{"compound": "SrTi2GeO6", "space_group": "P4/mmm, no. 123", "system": "at p = 6 GPa", "method": "GW (G₀W₀@PBE)", "calculated lowest direct band-gap energy E_dir [eV]": 3.633}
{"compound": "MgZnGeSiO6", "space_group": "R3, no. 146", "method": "GW (G₀W₀@PBE)", "calculated lowest direct band-gap energy E_dir [eV]": 5.588}
{"compound": "In5PAs4", "space_group": "I-4m2", "system": "+3% uniaxial strain along [110]", "method": "DFT-HSE06", "calculated lowest direct band-gap energy E_dir [eV]": 0.393}
{"compound": "WMoS3Se", "space_group": "P3m1, no. 156", "system": "under biaxial strain of -1.5% in the (0001) plane, other dimensions fixed", "method": "HSE06@PBE", "calculated lowest direct band-gap energy E_dir [eV]": 2.046}
{"compound": "LiBSiSe4", "space_group": "I-4", "method": "PBE0@PBE", "calculated lowest direct band-gap energy E_dir [eV]": 4.118}
{"compound": "BaSrZr2O6", "space_group": "Amm2, no. 38", "system": "strained +3.38% in shear between [100] and [010]", "method": "HSE06@PBE", "calculated lowest direct band-gap energy E_dir [eV]": 5.304}
{"compound": "BaHfSi3O9", "space_group": "P-6c2, no. 188", "method": "DFT (LDA)", "calculated lowest direct band-gap energy E_dir [eV]": 4.767}
{"compound": "YLuO3", "space_group": "P3m1, no. 156", "method": "GW (G₀W₀@PBE)", "remark": "doubtful: the result may have an error that comes from the set-up or the analysis", "calculated lowest direct band-gap energy E_dir [eV]": 4.446}
{"compound": "ε-InSe", "space_group": "P-6m2", "system": "-0.8% biaxial strain in the (0001) plane", "experimental value": "unstrained InSe (P-6m2): band gap 1.31 eV (4 K, near-band-edge photoluminescence peak)", "method": "DFT (LDA)", "calculated lowest direct band-gap energy E_dir [eV]": 0.215}
{"compound": "CrMoO6", "space_group": "P2_1/m, no. 11", "system": "-2.25% (001) biaxial strain", "method": "AM05", "calculated lowest direct band-gap energy E_dir [eV]": 1.647}
{"compound": "In3P2As", "space_group": "P3m1, no. 156", "method": "MS2", "calculated lowest direct band-gap energy E_dir [eV]": 0.591}
{"compound": "Cs2PbO3", "space_group": "Cmc2_1, no. 36", "method": "HSE06@PBE", "calculated lowest direct band-gap energy E_dir [eV]": 3.003}
{"compound": "CuInW2O8", "space_group": "P2, no. 3", "method": "revPBE", "calculated lowest direct band-gap energy E_dir [eV]": 0.712}
{"compound": "Cd3TeS2", "space_group": "Cmc2_1, no. 36", "system": "+1.2% strain applied along the [100] axis", "method": "DFT-PBEsol", "calculated lowest direct band-gap energy E_dir [eV]": 0.888}
{"compound": "SiGe", "space_group": "P3m1", "system": "-0.75% biaxial strain in the (0001) plane", "method": "DFT-PBE", "calculated lowest direct band-gap energy E_dir [eV]": 1.145}
{"compound": "PbCdSSe", "space_group": "R3m, no. 160", "system": "+2% (11-20) biaxial strain", "method": "HSE06@PBE", "calculated lowest direct band-gap energy E_dir [eV]": 1.475}
{"compound": "diniobium pentoxide", "space_group": "P2/m, no. 10", "system": "-3% [010] uniaxial strain, lateral dimensions fixed", "experimental value": "unstrained Nb2O5 (orthorhombic, Pbam): band gap 3.5 eV", "method": "DFT-r2SCAN", "calculated lowest direct band-gap energy E_dir [eV]": 3.050}
{"compound": "vacancy-ordered double perovskite rubidium hexachlorotitanate(IV)", "space_group": "Fm-3m, no. 225", "method": "DFT-PBEsol", "calculated lowest direct band-gap energy E_dir [eV]": 2.137}
{"compound": "SnGe4SeTe4", "space_group": "Cm, no. 8", "system": "under biaxial strain of +2% in the (010) plane, other dimensions fixed", "method": "DFT-PBEsol", "calculated lowest direct band-gap energy E_dir [eV]": 0.372}
{"compound": "ZrSn3S3Se5", "space_group": "P3m1, no. 156", "method": "HSE03", "calculated lowest direct band-gap energy E_dir [eV]": 1.374}
{"compound": "Cu4PbP10", "space_group": "R3m, no. 160", "method": "DFT-PBEsol", "calculated lowest direct band-gap energy E_dir [eV]": 0.858}
{"compound": "silicon(IV) oxide", "space_group": "Fddd, no. 70", "system": "under biaxial strain of +1% in the (001) plane, other dimensions fixed", "experimental value": "unstrained SiO2 (P42/mnm): optical gap 8.75 eV (single crystal, 290 K, optical absorption threshold)", "method": "BLYP", "calculated lowest direct band-gap energy E_dir [eV]": 5.363}
{"compound": "PbTi2SnO6", "space_group": "P4/mmm", "system": "at 1.5 GPa", "method": "DFT-HSE06", "calculated lowest direct band-gap energy E_dir [eV]": 2.277}
{"compound": "GaBP2", "space_group": "P3m1, no. 156", "system": "+2% [0001] uniaxial strain, lateral dimensions fixed", "method": "revPBE", "calculated lowest direct band-gap energy E_dir [eV]": 0.917}
{"compound": "LaTa3O9", "space_group": "C2/m, no. 12", "method": "HSE06@PBE", "calculated lowest direct band-gap energy E_dir [eV]": 4.353}
{"compound": "AlBN2", "space_group": "P3m1, no. 156", "system": "-3% [11-20] uniaxial strain, lateral dimensions fixed", "method": "GW (G₀W₀@PBE)", "calculated lowest direct band-gap energy E_dir [eV]": 6.662}
{"compound": "TlBiSe2", "space_group": "R-3m", "system": "+1% biaxial strain in the (0001) plane", "method": "r2SCAN+rVV10", "calculated lowest direct band-gap energy E_dir [eV]": 0.297}
{"compound": "LaCuOSe", "space_group": "P4/nmm", "system": "+2% biaxial strain in the (001) plane", "experimental value": "unstrained LaCuOSe (ZrCuSiAs type, P4/nmm): band gap 2.8 eV", "method": "r2SCANh", "calculated lowest direct band-gap energy E_dir [eV]": 2.603}
{"compound": "Yb2Ti2O7", "space_group": "Fd-3m", "system": "+4.5% biaxial strain in the (001) plane, other dimensions held", "method": "HSEsol", "remark": "4f levels left out", "calculated lowest direct band-gap energy E_dir [eV]": 3.799}
{"compound": "HfZrTi2S8", "space_group": "Amm2, no. 38", "method": "HSE03", "calculated lowest direct band-gap energy E_dir [eV]": 0.890}
{"compound": "KAgBrI", "space_group": "R3m, no. 160", "method": "DFT (LDA)", "calculated lowest direct band-gap energy E_dir [eV]": 2.238}
{"compound": "Sn2Ge2STe3", "space_group": "Cm, no. 8", "system": "-1% (010) biaxial strain", "method": "PBEsol0", "calculated lowest direct band-gap energy E_dir [eV]": 1.325}